Computed values

HSE predicts that PbNb8 (I4/mmm) has a cell volume per atom of 18.5 Å^3/atom. PET-OMat-S (machine-learned potential) gives Sn4Fe4Os3RuZr4 (P-43m) a K_0 of 175 GPa. HSE predicts that a neutral O vacancy (VO) (site 1 of 2) in monoclinic barium carbonate (40-atom cell, from the pure elements) has an E_form of 4.87 eV. MACE-MPA-0 (machine-learned potential) predicts that MgSc6Cu5 (Cmmm) has a cell volume per atom of 18.1 Å^3/atom. r2SCAN+rVV10 gives Zr replacing Ca (ZrCa) in scheelite-type calcium molybdate (1 in 4) a calculated widest gap in the density of states around E_F of 2.737 eV and a calculated energy gap between occupied and unoccupied states of 0.154 eV. Measurements on undoped CaMoO4 (I41/a) find a band gap of 3.87 eV (powder, optical band gap). AM05 predicts that Se substituting for P (site 2 of 2) in Sc8P3S4 (C2/m) (1 in 6) has a DOS within ~0.4 eV of E_F of 0.441 states/eV per atom. HSE12s predicts that O replacing F (OF) (next to 1 Au) in AuCuF5 (C2/c) (1 in 20) has a calculated widest gap in the density of states around E_F of 3.471 eV, a calculated energy gap between occupied and unoccupied states of 3.471 eV, a total magnetization of the cell of 5 μ_B and a largest single-site spin moment (m_max) of 0.892 μ_B. HISS gives Cd3Zn2Te3Se2 (Cm) a hole conductivity effective mass (directional harmonic mean) of 0.275 m₀ and an energy of mixing ΔE_mix (reference states: Cd3Zn2Se5 and Cd3Zn2Te5, both in space group Cm) of 16.68 meV atom⁻¹.